Computed values

When Ca2NCl (R-3m) is calculated with an optimally tuned hybrid, the calculated band gap is 3.94 eV.

When trigonal NOScZn (P3m1, no. 156) is calculated with DD-r2SCANH with spin-orbit coupling, the calculated band gap is 4.33 eV.

We ran BEEF-vdW on Ca4N (P-3m1) and found that its calculated band gap is 0.00 eV.

When cubic BiGaS2 (Fd-3m, no. 227) is calculated with DFT-HSE06, the calculated band gap is 0.00 eV.

We ran DFT-PBEsol on L21 InPd2Sc and found that its calculated band gap is 0.00 eV.

We ran DFT-HSE06 on orthorhombic Cs2TiO3 (cesium metatitanate) (Cmcm, no. 63) and found that its calculated band gap is 5.11 eV.

We ran DFT-HSE06 on Cu2CdGeF8 (Cmmm) and found that its calculated band gap is 1.02 eV.

When Na2Pd2O3 (Imm2) is calculated with DFT-r2SCAN, the calculated band gap is 1.19 eV.

We ran DFT-r2SCAN on HfTiN (Cmmm) and found that its calculated band gap is 0.00 eV.

We ran HSE06+D3 on rhombohedral SiI3 (hexaiododisilane) (R-3, no. 148) and found that its calculated band gap is 3.67 eV.

We ran DFT-HSE06 on cubic Cl6Cs2CuSb (Fm-3m, no. 225) and found that its calculated band gap is 1.85 eV. Experiment gives Cl6Cs2CuSb (double perovskite, Fm-3m) an optical gap of 1.5 eV (film, 298 K, direct, UV-Vis Tauc plot).

We ran DFT-HSE06 on monoclinic Ca2P2S6 (P21/c, no. 14) and found that its calculated band gap is 4.23 eV.

We ran evGW0 on scheelite-type PWO (I41/a, no. 88) and found that its calculated band gap is 5.09 eV. In the lab, it shows a band gap of 4.7 eV (thermoluminescence and photocurrent).

We ran r2SCAN+rVV10 on NaTlTe (P4/nmm) and found that its calculated band gap is 1.54 eV.

We ran an optimally tuned hybrid with spin-orbit coupling on Rb3Au3P2 (R-3m) and found that its calculated band gap is 1.92 eV.

We ran DFT-HSE06 on cubic S8Sn7 (Fm-3m, no. 225) and found that its calculated band gap is 0.00 eV.

When Mo3O9·H2O (Cm) is calculated with DFT-HSE06, the calculated band gap is 3.63 eV.

We ran DFT-HSE06 on monoclinic Br3Cl2Li3O4 (C2, no. 5) and found that its calculated band gap is 3.09 eV.

We ran DFT-HSE06 on orthorhombic HoKO6Ti2 (Pmc21, no. 26) (remark: 4f levels left out) and found that its calculated band gap is 4.21 eV.

When trigonal Ag3CsO2 (P-3m1, no. 164) is calculated with DFT-HSE06, the calculated band gap is 2.57 eV.

When CuScOS (P4/nmm) is calculated with DFT-r2SCAN, the calculated band gap is 1.83 eV.

When tetragonal FeLiSe2 (I-42d, no. 122) is calculated with DFT-HSE06, the calculated band gap is 2.20 eV.

We ran GW (G0W0@r2SCAN) on defect chalcopyrite cadmium gallium selenide (I-4, no. 82) and found that its calculated band gap is 2.79 eV. When CdGa2Se4 (I-4) is measured, the band gap is 2.47 eV (powder, 295 K, diffuse reflectance).

We ran r2SCAN+rVV10 on tetragonal Cu2NaNbS4 (P-42m, no. 111) and found that its calculated band gap is 1.87 eV.